At the LDA level, trigonal PbCdSnS₃ (P3m1, trigonal) shows a calculated band-gap energy of 0.36 eV.
According to HSE12s, monoclinic ordered Cs₀.₅Rb₀.₂₅K₀.₂₅CdP (C2/m, monoclinic) has a calculated band-gap energy of 0.99 eV.
According to HSE06, CsRbAg6Se4 (Cm) has a calculated band-gap energy of 0.92 eV.
At the GW (G0W0@r²SCAN) level, monoclinic Ti₃Ni₃PtBi₄ (Cm, monoclinic) shows a calculated band-gap energy of 0.55 eV.
At the vdW-DF2 level, tetragonal ScCr₄C₄ (I4/m, tetragonal) (with the lattice vectors of YCr₄C₄) shows a calculated band-gap energy of 0.00 eV.
According to LDA, monoclinic C₇H₈Cl₂O₄ (C2, monoclinic) (at 2 gigapascals) has a calculated band-gap energy of 3.27 eV.
Experiment gives unstrained AgAlS2 (I-42d) a band gap of 3.13 eV (single crystal, room-temperature gap). According to B3PW91, trigonal AgAlS₂ (P3m1, trigonal) (+0.5% axial strain in the [112̄0] direction) has a calculated band-gap energy of 3.12 eV.
At the DD-r²SCANH level, CaZrN2 (R-3m) shows a calculated band-gap energy of 1.51 eV.
At the r²SCAN+SOC level, Ta2Nb3Ti2 (R-3m) shows a calculated band-gap energy of 0.00 eV.
At the HSE06+D3 level, C2H6Se6 (P21/c) shows a calculated band-gap energy of 1.38 eV.
According to QSGW, orthorhombic Cl (Cmce, orthorhombic) (+2.25% [100] uniaxial strain, lateral dimensions fixed) (remark: doubtful: the step to a band edge, which was taken from another method's bands, may not hold here) has a calculated band-gap energy of 7.49 eV.
At the PBEsol level, hexagonal CaCuPH (P6₃mc, hexagonal) shows a calculated band-gap energy of 0.00 eV.
At the evGW@r²SCAN level, trigonal CsAlAsH (P3m1, trigonal) shows a calculated band-gap energy of 3.51 eV.
According to GW (G0W0@r²SCAN), monoclinic RuO₄ (C2/c, monoclinic) (at 1 gigapascals) has a calculated band-gap energy of 5.30 eV.
At the OFR2 level, triclinic C₇H₅Br₂NO₂ (P1̄, triclinic) (-3% axial strain in the [001] direction) shows a calculated band-gap energy of 2.73 eV.
According to HSE06, SrSnTi2O6 (R3) has a calculated band-gap energy of 3.28 eV.
At the HSE06 level, HfZr2Pt4Ge4 (Immm) (at 8 GPa) shows a calculated band-gap energy of 0.00 eV.
According to r2SCAN, monoclinic Ti₃Si₂GeN₈ (Cm, monoclinic) (at 10 gigapascals) has a calculated band-gap energy of 1.33 eV.
According to r²SCAN+rVV10, Sn2Te3 (R-3m) (+3% biaxial strain in the (0001) plane) (remark: doubtful: it relaxed to a cell whose proportions differ from the given one's by over 8%) has a calculated band-gap energy of 0.00 eV.
According to HSE06, trigonal Hg₂MgSeTe₂ (P3m1, trigonal) (with the lattice vectors of Hg₂CdSeTe₂) has a calculated band-gap energy of 0.54 eV.
Measurements on unstrained HfN (Fm-3m) find a band gap of 0 eV (a metal, no gap). According to HSE06, B1 HfN (+1.2% axial strain in the [111] direction) has a calculated band-gap energy of 0.00 eV.
According to PBEsol, rhombohedral Sc₃S₂ (R3̄m, rhombohedral) ((101̄0) plane strained biaxially by -4.5%, remaining dimensions unchanged) has a calculated band-gap energy of 0.00 eV.
At the AM05 level, tetragonal TaCuGa₂ (P4/mmm, tetragonal) shows a calculated band-gap energy of 0.00 eV.
Measurements on U (Im-3m) find a band gap of 0 eV (γ (bcc), a metal, no gap). At the LAK level, cubic U (Im3̄m, cubic) shows a calculated band-gap energy of 0.00 eV.
According to HSE06, monoclinic ordered K₀.₄Li₀.₆Br (C2/m, monoclinic) has a calculated band-gap energy of 5.74 eV.
According to evGW0@PBEsol, SnSiN2 (Ima2) (at 5 GPa) has a calculated band-gap energy of 0.95 eV.
According to LDA, orthorhombic ordered MnGa₀.₂₅Al₀.₇₅ (Pmmm, orthorhombic) (spin polarization neglected) has a calculated band-gap energy of 0.00 eV.
According to r²SCANh, beta-CoB₄O₇ (ferromagnetic) has a calculated band-gap energy of 3.86 eV.
At the r2SCAN level, Mg3Y3AuSi2 (P-62m) shows a calculated band-gap energy of 0.00 eV.
According to B3PW91, rhombohedral TiPt₂S₆ (R3̄, rhombohedral) (at 6 gigapascals) has a calculated band-gap energy of 1.22 eV.
At the HSEsol level, TiSnO4 (P212121) shows a calculated band-gap energy of 4.42 eV.
According to vdW-DF3-opt1, Hf4Ru5In (P4/mmm) has a calculated band-gap energy of 0.00 eV.